First-principles data

| Compound | Symmetry | System | Method | Remark | Result | expt. |
|---|---|---|---|---|---|---|
| AgRu | P-6m2 | - | GGA-PBE | - | density of states within about 0.2 eV of the Fermi level 1.379 states/eV per atom; mean Fermi velocity 3.373 10⁵ m/s; spin polarisation near the Fermi level 2.37 %; largest spin moment on one atom 0.461 μB | - |
| Sb2Se2Te | - | 2D sheet, +3% in-plane biaxial strain | GGA-PBEsol | doubtful | ionization energy 5.65 eV | - |
| InPt2As | Pmn2_1, #31 | - | GGA-PBEsol | - | volume 17.7 Å³/atom | - |
| ordered Sc0.6Ga0.4N | R-3m, #166 | - | WC | - | calculated smallest direct gap 1.550 eV | - |
| ordered Sc0.8Al0.2N | Immm, #71 | - | GGA-PBEsol | - | lattice constant a 3.100 Å; lattice constant b 4.432 Å; lattice constant c 15.48 Å; density 4.324 g/cm³; mean distance to the nearest neighbour 2.168 Å; shortest distance from N to its first shell of neighbours 2.113 Å | - |
| AlNi | P4/nmm, #129 | - | GGA-PBE | doubtful: it includes the strain energy of another functional's geometry | energy of formation -0.41 eV/atom | AlNi (cubic, Pm-3m): formation enthalpy -118.4 kJ/mol (298 K) |
| rock-salt LaN | - | +1.2% [001] uniaxial strain | MACE-MPA-0 (machine-learned potential) | - | volume 18.7 Å³/atom | unstrained LaN (Fm-3m): volume 18.50 Å³/atom (diffraction) |
| ordered AlAs0.25Sb0.75 | Amm2, #38 | - | GGA-PBEsol | - | density 4.134 g/cm³; mean distance to the nearest neighbour 2.570 Å; lattice constant a 4.268 Å; lattice constant b 8.543 Å; lattice constant c 12.08 Å; mean distance from the Al site to its 4 nearest neighbours 2.616 Å | - |
| ordered Sr0.5Ca0.5ZrO3 | I-42m, #121 | - | MS2 | - | mean electron mass 0.90 m_e | - |
| VNbN2 | P-6m2 | - | MACE-MPA-0 (machine-learned potential) | - | energy of formation -0.93 eV/atom | - |
| ordered Cd0.5Hg0.5S | P3m1, #156 | - | GGA-PBEsol | - | volume 25.2 Å³/atom | - |
| NiFe4 | Fmmm, #69 | (001) plane strained biaxially by -1.5% | DFT-LDA | - | longest distance from Ni to its first shell of neighbours 2.381 Å; strain normal to the (001) plane 1.213 % | - |
| ordered In0.5Ga0.5S0.5Se0.5 | P-6m2, #187 | - | PBE+D3(BJ) | - | volume 25.3 Å³/atom | - |
| Si2GeO6 | C2, #5 | (001) plane strained biaxially by -2% | GGA-PBEsol | - | energy relative to the unstrained cell 2.984 meV/atom; mean in-plane stress, positive in tension -1.641 GPa | - |
| B6P3AsSb2 | Pm | - | GGA-PBEsol | - | mean distance from the B site to its 4 nearest neighbours 2.086 Å | - |
| NbOCl3 | P-42_1m, #113 | - | rev-vdW-DF2 | doubtful | hole mass (harmonic mean over directions) 2.245 m_e | - |
| Ni2PtHfSi4 | Pm, #6 | - | GGA-PBEsol | - | density of states within about 0.2 eV of the Fermi level 0.366 states/eV per atom | - |
| ordered Sn0.25Ge0.625Si0.125 | P3m1, #156 | +0.75% [0001] uniaxial strain | GFN1-xTB (tight binding) | - | volume 26.0 Å³/atom | - |
| NbLaPb2O6 | C2/m, #12 | - | GGA-PBEsol | doubtful: it includes the strain energy of another functional's geometry | energy of formation -2.29 eV/atom | - |
| LaScNb2O8 | I-4 | +1.5% uniaxial strain along [001] | GGA-PBEsol | - | lattice constant a 5.170 Å; lattice constant c 11.08 Å; density 5.582 g/cm³; mean distance to the nearest neighbour 1.949 Å; shortest distance from Nb to its first shell of neighbours 1.873 Å; longest distance from Nb to its first shell of neighbours 1.874 Å | - |
| MoSeTe | P-6m2, #187 | (0001) plane strained biaxially by +1% | rev-vdW-DF2 | - | strain normal to the (0001) plane -0.493 % | - |
| ordered Mg0.5Cd0.5Se | P3m1, #156 | - | GGA-PBEsol | - | elastic constant C33 75.14 GPa; elastic constant C44 12.49 GPa | - |
| half-Heusler HfNiSn | F-43m | - | PET-OMat-S+D3(BJ) (machine-learned potential) | without LO-TO splitting | top optical phonon 231 cm-1 | - |
| Sn2PbBaO6 | I-42m, #121 | under biaxial strain of +3% in the (001) plane, other dimensions fixed | GGA-PBE | - | mean electron mass 0.61 m_e | - |
| RuCoNi2Si8 | P2/m | -1% biaxial strain in the (001) plane | r²SCAN | - | density of states within about 0.4 eV of the Fermi level 0.228 states/eV per atom; energy relative to the unstrained cell 2.834 meV/atom; mean in-plane stress, positive in tension -3.284 GPa | - |
| 1T-FeCl2 | P-3m1, #164 | using the FeBr2 cell parameters | GGA-PBE | - | net moment 1.33 μB/atom | unstrained FeCl2 (R-3m): saturation moment per atom 1.467 μB (single crystal, in a saturating field, 4.2 K, saturation magnetisation above the metamagnetic transition) |
| Co3PtSi4 | R3, #146 | - | MACE-MPA-0 (machine-learned potential) | - | volume 11.7 Å³/atom | - |
| ordered Cd0.25Mg0.5Zn0.25Te | Cm, #8 | - | GGA-PBEsol | - | volume 32.2 Å³/atom | - |
| Au3Fe3O8 | R32, #155 | (0001) plane strained biaxially by -2% | CHGNet 0.3.0 (machine-learned potential) | - | volume 13.1 Å³/atom | - |
| CaHfTa2O8 | P2 | -2.4% uniaxial strain along [001] | optB88-vdW | - | volume 12.4 Å³/atom | - |
| HfSc2GeO7 | Cmc2_1, #36 | using the Sc2TiGeO7 cell parameters | GGA-PBEsol | - | calculated smallest direct gap 3.074 eV | - |
| CdMn2O4 | I41/a | - | GGA-PBEsol | not the ground state | energy of formation -1.52 eV/atom | - |